crystal, symmetry, theory, result, measured
Ca3Si2N2, P21/m, r2SCAN meta-GGA, C11 130 GPa; C12 27.8 GPa; C13 42.6 GPa; C22 138 GPa; C23 29.4 GPa; C33 144 GPa, -
La2Pd4AgSn3, P-4m2, r2SCAN meta-GGA, density of states at the Fermi energy 0.59 per eV per atom, -
RbPu2Br5, I4/mcm, r²SCAN+U, net magnetic moment μ 1.5 μB/atom, -
NaSr2PuTe4, P2/m, r²SCAN+rVV10, electron DOS effective mass 12 m_e; electron effective density of states (Nc) at 300 K 1.1e+21 per cm³; energy separation to the next conduction band of the same spin 0.07 eV; effective mass of holes 0.62 m_e; valence band DOS mass 0.67 m_e; effective valence band density of states (300 K) 1.4e+19 per cm³, -
Na4La3CeS8, R-3m, r²SCAN+rVV10, spontaneous magnetization 0.029 T, -
La4COS2, P2/m, HSE06 hybrid DFT, calculated band gap 0.0 eV, -
Y2Cu6Al, P-3m1, r2SCAN meta-GGA, mean atomic volume 16 Å³/atom, -
LiVRuSi, F-43m, r²SCAN shifted to the HSE06 gap, n∞ 5.06; electronic part of the relative permittivity (εel) 25.6; RI at 589 nm 5.16; direct absorption onset at α = 1 μm⁻¹ 1.47 eV; calculated optical absorption onset relative to Eg 0.49 eV; direct absorption onset at α = 10 μm⁻¹ 1.49 eV, -
BaPdHfSe3, Cmcm, r2SCAN meta-GGA, electron DOS effective mass 1.3 m_e; electron effective density of states (Nc) at 300 K 3.7e+19 per cm³; energy separation to the next conduction band 0.00 eV; effective mass of holes 0.61 m_e; valence band DOS mass 1.5 m_e; effective valence band density of states (300 K) 4.4e+19 per cm³, -
MgTiAu4, P4/mmm, r2SCAN meta-GGA, principal EFG component Vzz at the Mg site 0.49 ×10²¹ V/m²; ηQ(Mg) 0.00; magnitude of e²qQ/h at the Mg site 2.37 MHz; highest ν_NQR(Mg) 0.710 MHz; principal EFG component Vzz at the Ti site -2.25 ×10²¹ V/m²; ηQ(Ti) 0.00, -
La2Ni3IrSb4, P-4m2, r2SCAN meta-GGA, number of electrons in occupied 5d states per La atom 2.3; occupied La 5d band center relative to the Fermi level -2.79 eV; number of electrons in occupied 4f states per La atom 0.2; occupied La 4f band center relative to the Fermi level -1.81 eV; number of electrons in occupied 3d states per Ni atom 9.0; occupied Ni 3d band center relative to the Fermi level -2.01 eV, -
PbSnO3, Fd-3m, HSE06 hybrid DFT, calculated Eg^SOC 0.00 eV, "band gap = 2.8 eV (powder, UV-vis diffuse reflectance)"